Computed values

Compound & Space group & System & Functional & Remark & Result & expt. \\
\hline
hexagonal molybdenum phosphide & P$\bar{6}$m2 & at 16 GPa & DFT (LDA) & - & density of states within about 0.2 eV of the Fermi energy 0.331 states/eV per atom; mean magnitude of the group velocity on the Fermi surface 7.105 10⁵ m/s & - \\
trigonal HfSiC$_2$ & P3m1 & - & DFT (LDA) & without LO-TO splitting & highest optical phonon frequency at Γ 792 cm⁻¹ & - \\
monoclinic ordered CdTe$_{0.5}$Se$_{0.5}$ & Cm & - & DFT-PBEsol & - & formation energy per atom -0.45 eV atom⁻¹ & - \\
tetragonal TiSi$_3$C$_4$ & P$\bar{4}$m2 & -1% equibiaxial strain in (001) & DFT-r2SCAN & - & theoretical energy band gap 1.34 eV & - \\
c-boron arsenide & - & at 12 GPa & PET-OMat-S (machine-learned potential) & - & volume 12.9 Å³ per atom & BAs (F-43m) at ambient pressure: volume 13.63 Å³/atom (diffraction) \\
cubic titanium hydride & - & at 6 GPa & SCAN & - & volume 6.8 Å³ per atom & TiH2 (Fm-3m) at ambient pressure: volume 7.42 Å³/atom (diffraction) \\
hexagonal CaCd$_2$ & P6/mmm & - & DFT-PBEsol & - & theoretical energy band gap 0.00 eV & - \\
hexagonal palladium(II) selenide & P6$_3$/mmc & - & DFT-PBEsol & - & calculated density 8.629 g/cm^3; average nearest-neighbour interatomic distance 2.619 angstrom; unit-cell parameter a 3.822 angstrom; lattice parameter c 5.639 angstrom; avg. NN distance at the Se site (6 neighbors) 2.619 angstrom & PdSe (P42/m): density 7.8 g/cm³ \\
Hf3ZrN4 & Pm-3m & - & PET-OMat-S (machine-learned potential) & without LO-TO splitting & highest optical phonon frequency at Γ 497 cm⁻¹ & - \\
tetragonal GaAl$_2$N$_3$ & I4/mmm & +3% [100] uniaxial strain & PET-OMat-S (machine-learned potential) & - & directionally averaged lattice thermal conductivity κ$_L$ at room temperature 14.68 W/m-K; lattice thermal conductivity perpendicular to the c axis at room temperature 15.69 W/m-K; lattice thermal conductivity in the c direction at room temperature 12.65 W/m-K; mean phonon thermal conductivity κ$_{ph}$ at room temperature, excluding phonon-isotope scattering 14.74 W/m-K & - \\
3R-silver indium oxide & - & +3% equibiaxial strain in (0001) & DFT-PBEsol & - & transverse wave speed c$_T$ in a polycrystalline solid 2.102 km/s; θ$_D$^el 284.7 K & - \\
WMoN & I-4m2 & - & DFT-PBE & - & density of states within about 0.2 eV of the Fermi energy 0.640 states/eV per atom & - \\
TiW3Al2C2 & P3m1 & - & BLYP & doubtful: it includes the strain energy of another functional's geometry & formation energy per atom -0.23 eV atom⁻¹ & - \\
hexagonal LuAuGe & P6$_3$mc & at 4 GPa & DFT-r2SCAN & - & volume 19.2 Å³ per atom & LuAuGe (P63mc) at ambient pressure: volume 19.68 Å³/atom (diffraction) \\
tetragonal lithium calcium silicate & I$\bar{4}$2m & - & DFT-PBEsol & - & formation energy per atom -2.77 eV atom⁻¹ & - \\
trigonal Sc$_2$AlN$_3$ & P$\bar{3}$m1 & +1% equibiaxial strain in (10$\bar{1}$0) & PBE0 & - & theoretical minimum direct band gap 3.760 eV & - \\
hcp zinc & P6$_3$/mmc & - & DFT-r2SCAN & - & calculated density 7.416 g/cm^3; average nearest-neighbour interatomic distance 2.591 angstrom; unit-cell parameter a 2.591 angstrom; lattice parameter c 5.035 angstrom; avg. NN distance at the Zn site (12 neighbors) 2.760 angstrom & density 7.13 g/cm³ (distorted hcp), a = 2.664, c = 4.945 Å (hcp) \\
3C-silicon carbide & F$\bar{4}$3m & - & SCAN & - & theoretical minimum direct band gap 5.066 eV & smallest direct gap 6.0 eV (cubic, 300 K) \\
cubic strontium & Fm$\bar{3}$m & - & DFT-HSE06 & - & theoretical energy band gap 0.00 eV & band gap 0 eV (a metal, no gap) \\
w-aluminum nitride & - & +0.75% [11$\bar{2}$0] uniaxial strain & DFT-PBEsol & - & unit-cell parameter a 3.115 angstrom; lattice parameter c 4.981 angstrom; calculated density 3.236 g/cm^3; average nearest-neighbour interatomic distance 1.894 angstrom; shortest N nearest-neighbour distance 1.894 angstrom; longest N–X distance (X = first-shell neighbor) 1.905 angstrom & unstrained AlN (wurtzite, P63mc): a = 3.112 Å (300 K), density 3.26 g/cm³ (300 K) \\
half-Heusler HfNiSi & - & - & DFT-PBEsol & - & bulk modulus 168 GPa & - \\
tetragonal Sc$_2$Al$_5$Rh & I4/mmm & - & PET-OMAD-S (machine-learned potential) & - & bulk modulus 103 GPa & - \\
wurtzite beryllium sulfide & P6$_3$mc & - & DFT-PBEsol & - & CBM effective mass 0.41 m₀ & - \\
tetragonal TaRuRhCu & P4mm & - & PET-OMat-S (machine-learned potential) & - & bulk modulus 216 GPa & - \\
rhombohedral HfMoC & R3m & - & DFT-r2SCAN & - & formation energy per atom -0.44 eV atom⁻¹ & - \\
trigonal lithium zirconium nitride & P$\bar{3}$m1 & -0.8% equibiaxial strain in (0001) & DFT-PBEsol & - & CBM effective mass 0.67 m₀ & - \\
tetragonal TiSiC$_2$ & P$\bar{4}$m2 & - & PET-OMat-S (machine-learned potential) & - & elastic stiffness coefficient c$_{44}$ 29.58 GPa; Poisson's ratio (Voigt–Reuss–Hill average) 0.369; polycrystalline P-wave velocity 8.293 km/s; transverse wave speed c$_T$ in a polycrystalline solid 3.777 km/s; θ$_D$^el 554.2 K & - \\
cubic ordered Cs$_{0.25}$K$_{0.75}$F & Pm$\bar{3}$m & - & WC & doubtful: it includes the strain energy of another functional's geometry & mixing enthalpy with respect to Fm$\bar{3}$m CsF and Fm$\bar{3}$m KF 44.13 meV atom⁻¹ & - \\
tetragonal SnSi$_5$ & I$\bar{4}$m2 & ε$_{biax}$ = +3% in the (001) plane, all other strains zero & LAK & - & strain energy E$_s$ 23.61 meV atom⁻¹; mean in-plane normal stress in the tension-positive convention 5.222 GPa & - \\
tetragonal YCuAs$_2$ & P4/nmm & - & DFT (LDA) & - & volume 17.6 Å³ per atom & volume 18.67 Å³/atom (293 K, diffraction) \\
hcp lutetium & - & at 1.5 GPa & DFT-PBE & - & density of states within about 0.2 eV of the Fermi energy 1.652 states/eV per atom; mean magnitude of the group velocity on the Fermi surface 3.154 10⁵ m/s & - \\
diamond cubic silicon & - & - & DFT-HSE06 & - & theoretical minimum direct band gap 3.345 eV & smallest direct gap 3.35 eV (298 K, unstrained, E0' transition at zone centre) \\